| formula | space group | functional | volume [Å³/atom] | measured |
|---|---|---|---|---|
| cubic Mg₃Tl | Fm3̄m | DFT (PBEsol) | 22.8 | - |
| cubic BaPdAs | P2₁3 | r2SCAN+rVV10 | 25.6 | - |
| monoclinic Li₂WO₄ | P2/c | r2SCAN meta-GGA | 10.5 | Li2WO4 (C2/c): volume 10.36 Å³/atom (diffraction) |
| monoclinic GaAlTe₃ | Cc | r2SCAN meta-GGA | 32.4 | - |